First-principles data

Experimentally, SnIrTa (F-43m) has an optical gap of 2.4 eV (diffuse reflectance). We ran GW (G₀W₀@PBEsol) on half-Heusler SnIrTa and found that its theoretical band-gap energy is 1.27 eV.
When rhombohedral MgI2 (magnesium iodide) (R-3m) is calculated with HSE06+D3, the theoretical band-gap energy is 4.33 eV.
We ran MS0 on orthorhombic LaCuS2 (lanthanum copper sulfide) (Pmma) and found that its theoretical band-gap energy is 0.41 eV.
When orthorhombic Mo-Cu compound MoCu5 (Cmmm) (constrained to the MoNi5 lattice) is calculated with HSEsol, the theoretical band-gap energy is 0.00 eV.
As measured, unstrained InN (zincblende, F-43m) has a band gap of 0.61 eV (direct). When cubic InN (indium nitride) (F-43m) (-4.5% equibiaxial strain in (110), other strain components zero) is calculated with HSE06, the theoretical band-gap energy is 0.77 eV.
When cubic Mg6TiO8 (magnesium titanium oxide) (Fm-3m) (under uniaxial strain of -1.5% in the [001] direction) is calculated with DSH, the theoretical band-gap energy is 7.74 eV.
When orthorhombic Li-Ag compound Li3Ag (Cmmm) is calculated with HISS, the theoretical band-gap energy is 0.00 eV.
When tetragonal ZnBeSe2 (zinc beryllium selenide) (I-42d) (+1.5% [110]/[001] shear strain) is calculated with r2SCAN, the theoretical band-gap energy is 3.11 eV.